Computed values

Formula & Space group & Case & Theory & Remark & Result & experiment \\
\hline
tin sesquisulfide & - & Sn$_\text{S}^{0}$ (3-fold site) in a sheet, 30-atom cell & TPSS & doubtful & ionization potential (IP) 5.2 eV & - \\
tetragonal SrPdP & I4$_{1}$md & (100) facet, 8.4 Å film & HSE06 & - & near-Fermi-level density of states (DOS, window half-width ≈ 0.2 eV) 0.509 states/eV per atom & - \\
tetragonal Pd$_{2}$AuIn & P4/mmm & C$_\text{i}^{0}$, 32-atom cell & r2SCAN & - & largest atomic shift in the host crystal 0.170 angstrom & - \\
cubic TiRhAs & F$\bar{4}$3m & - & vdW-DF3-opt2 & - & volume per atom 17 Å³ per atom & TiRhAs (Pnma): volume 14.88 Å³/atom (diffraction) \\